Compound & Space group & Method & V/N [Å3/atom] & observed \\
\hline
Cs$_2$PbTe$_2$ & Cmc2$_1$, no. 36 & GGA-PBE & 52 & - \\
AcPaO$_4$ & R$\bar{3}$m, no. 166 & r2SCANh & 15 & - \\
Mn$_3$Fe$_4$Co & R$\bar{3}$m, no. 166 & r²SCAN & 13 & - \\
Li$_2$AgBi & Cmcm, no. 63 & r²SCAN & 22 & Li2AgBi (F-43m): volume = 19.10 Å³/atom (diffraction) \\